Calculations on CuAlO2 (copper aluminum oxide) (P3m1) with MACE-MPA-0 (machine-learned potential) yield a bulk modulus K of 92 GPa. Experiment gives CuAlO2 (R-3m) a bulk modulus of 200 GPa (high-pressure X-ray diffraction).

With GGA-PBE, we obtain for Al2Ga5P2As5 (R3m) an orientationally averaged effective hole mass (harmonic average) of 0.137 m₀.

Calculations on H3TeCCl3 (P2_1/c) (+1% axial strain in the [010] direction) with HSE06@PBE yield a calculated energy gap of 3.97 eV.

With GGA-PBEsol, we obtain for MnLaSi (P4/nmm) (alternating spin-up and spin-down (100) planes) a net magnetic moment μ of 0.00 μ_B/atom. In experiments on MnLaSi (PbFCl type, P4/nmm), the saturation moment per atom is 0.08 μB.

Calculations on Ni4Pt2Si3 (Amm2) (+1% uniaxial strain along [010]) with revPBE yield a near-Fermi-level density of states (DOS, window half-width ≈ 0.2 eV) of 0.249 states/eV per atom.

Calculations on LiCl (lithium chloride) (P6_3mc) (-2.4% biaxial strain parallel to (0001), zero out-of-plane strain) with SCAN yield an energy relative to the unstrained structure of 5.851 meV per atom and an average of the two in-plane principal stresses (tension taken as positive) of -1.641 GPa.

With GGA-PBEsol, we obtain for ZnCdGe4O10 (Amm2) ((001) in-plane biaxial strain of -1.6%) a volume of 11.2 Å3/atom.

With MEAM (force field), we obtain for Ni9Fe2Mn (P-3m1) ((0001) in-plane biaxial strain of +4.5%) an energy relative to the unstrained structure of 40.54 meV per atom and an average of the two in-plane principal stresses (tension taken as positive) of 11.48 GPa.

Calculations on ZnCdS2 (R3m) with PET-MAD-S 1.6 (machine-learned potential) (remark: without LO-TO splitting) yield a highest phonon wavenumber at q = 0 (without LO–TO splitting) of 329 cm^-1.

Calculations on Ni2Co3Fe2 (I4mm) (+3.6% strain along [110], no Poisson relaxation) with GGA-PBE yield a net magnetic moment μ of 1.64 μ_B/atom.

Calculations on Mo2NbTa (Pmmm) with PET-OMat-S (machine-learned potential) (remark: without LO-TO splitting) yield a highest phonon wavenumber at q = 0 (without LO–TO splitting) of 246 cm^-1.

Calculations on Pb2ZrTiO6 (Cm) with HSE06 yield a calculated energy gap of 3.87 eV.

Calculations on Sn3ZnO4 (I4mm) with PBE+D3(BJ) yield a lowest optical-branch frequency at the BZ center (negative for an imaginary mode) of 79.09 cm^-1, a ⟨ε_∞⟩ of 7.467 and a static refractive index n(0) averaged over directions of 2.733.

Calculations on Sn5MgO6 (Cm) with r2SCAN+D3(BJ) yield a conduction-band effective mass of 0.33 m₀.

With GGA-PBE, we obtain for Rb2SnI6 (rubidium hexaiodostannate) (Fm-3m) ((001) in-plane biaxial strain of -2.4%) a volume of 45.5 Å3/atom. Experimentally, unstrained Rb2SnI6 (Fm-3m) has a volume of 43.36 Å³/atom (diffraction).

With PET-OMat-S+D3(BJ) (machine-learned potential), we obtain for α-quartz SiO2 (P3121) a lowest optical-branch frequency at the BZ center (negative for an imaginary mode) of 125.0 cm^-1.

With vdW-DF, we obtain for TiZrSr2O6 (Amm2) (remark: doubtful) a conduction-band effective mass of 1.66 m₀.

Calculations on SnHfS4 (P-3m1) ((0001) in-plane biaxial strain of +2.4%) with LDA yield an energy relative to the unstrained structure of 11.89 meV per atom and an average of the two in-plane principal stresses (tension taken as positive) of 3.744 GPa.

Calculations on CdSnO2 (P4mm) (in the SnZnO2 lattice) with vdW-DF2 yield a calculated smallest direct gap of 1.395 eV.

With RPBE, we obtain for a two-dimensional crystal of ZrSe2 (zirconium diselenide) an electron affinity (EA) of 4.97 eV.

Calculations on HFeO2 (P-1) with PBEsol+U yield a largest local magnetic moment (spin contribution) of 4.204 Bohr magnetons. Experiment gives HFeO2 (α (goethite), Pnma) an ordered moment of 4 μB (for Fe).

Calculations on V3IrO8 (C2/m) with vdW-DF-C09 yield a near-Fermi-level density of states (DOS, window half-width ≈ 0.4 eV) of 0.482 states/eV per atom, an electron spin polarization in an energy window around E_F of 56.61 % and a largest local magnetic moment (spin contribution) of 0.701 Bohr magnetons.

With PET-OMat-S (machine-learned potential), we obtain for AsAlN2 (P3m1) a lowest optical-branch frequency at the BZ center (negative for an imaginary mode) of 101.8 cm^-1.

Calculations on BiSbSTe2 (R3m) with GGA-PBEsol yield a volume of 28.4 Å3/atom.

With GGA-PBE, we obtain for CuRh (Pmma) a volume of 13.3 Å3/atom.

With MACE-MPA-0 (machine-learned potential), we obtain for Mo7Nb (Im-3m) a Hill-averaged shear modulus G_H of 107.4 GPa, a Young's modulus E in the Hill approximation of 287.5 GPa, a C11 of 517.2 GPa, a C12 of 187.3 GPa, a C44 of 80.03 GPa and a Poisson's ratio (Hill) of 0.339.

With CHGNet 0.3.0 (machine-learned potential), we obtain for NbTiSr2O6 (P4/mmm) (shear strain of +2.25% between the [110] and [001] directions) an energy relative to the unstrained structure of 0.977 meV per atom and a shear component of the stress tensor of 1.104 GPa.

With AM05, we obtain for TaBiS4 (Cmmm) (remark: doubtful) a near-Fermi-level density of states (DOS, window half-width ≈ 0.2 eV) of 0.164 states/eV per atom.

With GGA-PBE, we obtain for GeSi3 (P3m1) an elastic Debye temperature θ_D of 520.8 K.

Calculations on NiPtFe (I4mm) with PET-OMat-S (machine-learned potential) (remark: without LO-TO splitting) yield a highest phonon wavenumber at q = 0 (without LO–TO splitting) of 236 cm^-1.

Calculations on Ge2N2O (Cc) (+1% axial strain in the [010] direction) with HSE03 yield a calculated smallest direct gap of 3.919 eV.

With SCAN, we obtain for Rh2O3(II)-type indium oxide (+1.5% biaxial strain parallel to (001), zero out-of-plane strain) a conduction-band effective mass of 0.15 m₀. In the lab, unstrained In2O3 (Ia-3) shows an electron mass of 0.3 m_e (crystalline).